[DFT (LDA)] Pb2Si3C3Sn2 (space group #156): average DOS within approximately ±0.2 eV of the Fermi level = 0.326 states/eV per atom
[PET-OMAD-S (machine-learned potential)] MgScGe2 (space group #38), (001) in-plane biaxial strain of -1.6%: volume = 18.3 Å³/atom
[PET-OMat-S (machine-learned potential)] Ge2SiC (space group #25), under 7.5 GPa pressure: volume = 15.9 Å³/atom
[DFT-PBE] NiPd3 (space group Pm-3m) (remark: doubtful): magnetization M = 0.37 μB per atom
[PET-MAD-S 1.6+D3(BJ) (machine-learned potential)] CdHgBr4 (space group #115) (remark: without LO-TO splitting): highest Γ-point phonon frequency = 191 1/cm
[rSCAN] RuNbO4 (space group #65), in the VNbO4 lattice: average DOS within approximately ±0.2 eV of the Fermi level = 0.383 states/eV per atom, DOS spin polarization near E_F = -61.58 %, maximum local spin moment = 1.008 μB
[WC] Ti3Co3Ge2Si (space group P-6), +2% biaxial strain in the (0001) plane: average DOS within approximately ±0.2 eV of the Fermi level = 0.922 states/eV per atom
[AM05] cubic perovskite RbPbI3 (remark: without LO-TO splitting): highest Γ-point phonon frequency = 62 1/cm
[DFT-PBEsol] BaMoP2O8 (space group C2/m), -1% biaxial strain in the (001) plane: d_max from P to its first coordination shell = 1.559 Å, strain perpendicular to the (001) plane = 0.841 %
[PW91] Pb2TiTaO6 (space group #123) (remark: doubtful: it includes the strain energy of another functional's geometry): E_f = -2.32 eV atom⁻¹
[GW (G₀W₀@PBE)] cubic perovskite PbSnO3 (space group Pm-3m): calculated energy band gap = 3.08 eV [experimental value: PbSnO3 (Fd-3m): band gap 2.8 eV (powder, UV-vis diffuse reflectance)]
[DFT-PBEsol] NbRhCoAg (space group #47), (001) in-plane biaxial strain of +3%: average DOS within approximately ±0.2 eV of the Fermi level = 0.303 states/eV per atom, mean Fermi velocity ⟨v_F⟩ = 3.502 10⁵ m/s, energy relative to the unstrained structure = 24.27 meV atom⁻¹, mean in-plane stress (negative in compression) = 8.837 GPa
[revPBE] GeSi3 (space group #156): electron effective mass = 0.29 m_e
[DFT-PBE] Ta2Nb4C3 (space group #12), C2/m site ordering, fraction of unlike pairs = 44%: volume = 14.1 Å³/atom
[GW (G₀W₀@PBE)] InGaAl2P4 (space group #160): calculated smallest direct gap = 2.154 eV
[DFT-PBEsol] Lu2CH2 (space group #119) (remark: doubtful: the cell is unstable against strain in DFT): C11 = 90.97 GPa, C12 = 26.53 GPa, C13 = 39.65 GPa, C33 = 102.8 GPa, C44 = -26.84 GPa
[PBE+D3(BJ)] HfSeTe (space group #10), uniaxial strain ε = +1.2% along [100]: volume = 26.9 Å³/atom
[DFT-r2SCAN] BaCaHf2O6 (space group #123), in the BaCaTi2O6 lattice (remark: doubtful): hole conductivity effective mass (directional harmonic mean) = 1.188 m_e
[DFT (LDA)] GeBi2Sb2Te7 (space group #164), (0001) in-plane biaxial strain of -1.2%: energy relative to the unstrained structure = 2.229 meV atom⁻¹, mean in-plane stress (negative in compression) = -0.959 GPa
[DFT-r2SCAN] K3AgO2 (space group #224), under 4 GPa pressure: lattice constant a = 6.024 Å, mass per unit volume = 3.907 g/cm³, mean nearest-neighbor separation = 2.608 Å, avg. NN distance at the Ag site (4 neighbors) = 2.608 Å [experimental value: K3AgO2 (P212121) at ambient pressure: density 3.45 g/cm³ (single crystal)]
[DFT (LDA)] YHf2Zr (space group #25): volume = 22.7 Å³/atom
[SevenNet-0 (machine-learned potential)] willemite-II Si3N4 (space group #220): ΔE relative to P63/m = 96.06 meV atom⁻¹
[DFT-PBEsol] NaYZr2O6 (space group #25): electron effective mass = 0.51 m_e
[DFT-PBE] Sc2BiFeO6 (space group #8) (remark: doubtful): hole conductivity effective mass (directional harmonic mean) = 1.585 m_e
[PET-MAD-S 1.6 (machine-learned potential)] Hf2VNbN4 (space group #187): wavenumber of the lowest-lying optical phonon at the Brillouin zone centre (negative if imaginary) = 91.09 1/cm
[DFT-PBEsol] MoWO6 (space group #99) (remark: doubtful): shortest bond length from O to its first coordination sphere = 1.701 Å
[DFT (LDA)] IrAl2 (space group #225): average DOS within approximately ±0.2 eV of the Fermi level = 0.414 states/eV per atom, mean Fermi velocity ⟨v_F⟩ = 8.513 10⁵ m/s
[RPBE] LiInO2 (space group I41/amd), +2.4% biaxial strain in the (001) plane, other dimensions held: electron effective mass = 0.27 m_e
[HSE03] W3Se5S, nanosheet: calculated energy band gap = 1.91 eV
[DFT-PBEsol] Al4PN3 (space group #215): E_f = -0.99 eV atom⁻¹
[LDA (VWN)] HfZrS2Se2, nanosheet: calculated smallest direct gap = 0.616 eV
[DFT-r2SCAN] Lu3ZrN4 (space group #221) (remark: doubtful): average DOS within approximately ±0.2 eV of the Fermi level = 0.126 states/eV per atom